Simulation summary

crystal  symmetry  system  theory  calculated Eg [eV]  lab value
BeMg2Te3  Cc  -  hybrid DFT (HSE06)  3.1  -
Ag2AuMg3Pd6  C2/m  biaxially strained by +1.6% in the (001) plane  MVS  0.0  -
Lu2PRu  Amm2  at the lattice parameters of La2RuP  DFT-LDA  0.0  -
ordered Ge0.5Si5.5C  R3m  -  r2SCAN+rVV10  0.0  -
GaLa2Zn  P4/mmm  -  hybrid DFT (HSE06)  0.0  -
CdP4SSc4  R3m  -  hybrid DFT (HSE06)  2.3  -
Cl6PbPd  R-3m  -  DFT (PBEsol)  0.7  -
ordered CaS0.5Te0.5  R3m  -  r2SCANh  3.3  -
ordered Ga0.25Al0.75N  C2/m  -  hybrid DFT (HSE06)  4.6  Ga0.25Al0.75N (alloy, wurtzite, P63mc): band gap 5.25 eV (film, 300 K, deep-UV photoluminescence)
CdPbSe4Sn2  C2/m  -  DFT (PBEsol)  0.2  -
Al2GaP2Sb  I-4m2  -  hybrid DFT (HSE06)  1.6  -
Ag3AuSe2  R32  -  DD-RSH-CAM  1.7  Ag3AuSe2 (I4132): band gap 0.9 eV (powder, diffuse reflectance)
CdHg3Tl4Cl4  I-42m  -  hybrid DFT (HSE06)  0.0  -
sinoite (N2OSi2)  -  biaxially strained by +1.5% in the (001) plane  B1WC  6.3  -
ordered Ba0.25Sr0.75HN  Imm2  -  DD-RSH-CAM  3.2  -
FLaSe  R-3m  at the lattice parameters of LaSF  DFT (r2SCAN)  2.8  unstrained FLaSe (P4/nmm): band gap 2.3 eV (powder, diffuse reflectance)
B3N2Sb  P3m1  -  DFT (r2SCAN)  0.0  -
wurtzite CdS  P63mc  -  MGGAC  2.2  band gap 2.41 eV (wurtzite, 300 K)
Co3Mn4Ni  Im-3m  -  hybrid DFT (HSE06)  0.0  -
LaZnGe  P6/mmm  -  MS2  0.0  -
AlZn3  R-3m  biaxially strained by -1.5% in the (0001) plane  r2SCAN-L  0.0  -
Cu3W4  P6/mmm  -  DFT (PBEsol)  0.0  -
Mg2BN2Cl  C2/c  -  optB88-vdW  3.4  -
Hf3NbNi2  Fmm2  -  PBEsol+DMFT  0.0  -
STeW  P-3m1  biaxially strained by +1.6% in the (0001) plane  B1WC  0.9  -
Cu2PdSn2  P-6m2  -  hybrid DFT (HSE06)  0.0  -
zircon-type O4ScV  -  -  hybrid DFT (HSE06)  4.1  optical gap 3.49 eV (77 K, lowest band of the luminescence excitation spectrum)
Pb2Se4SrTl2  C2/m  -  DFT-LDA  0.9  -
VTiCN  R3m  at 2.5 GPa  HISS  0.0  -
ordered Cs0.5K0.5NaTe  P-3m1  -  hybrid DFT (HSE06)  2.8  -
AlBO4Zn  I-4  external pressure of 8 GPa  hybrid DFT (HSE06)  6.3  -
MgMn2Se2Te  Imm2  on the lattice of MgZn2Se2Te  hybrid DFT (HSE06)  1.9  -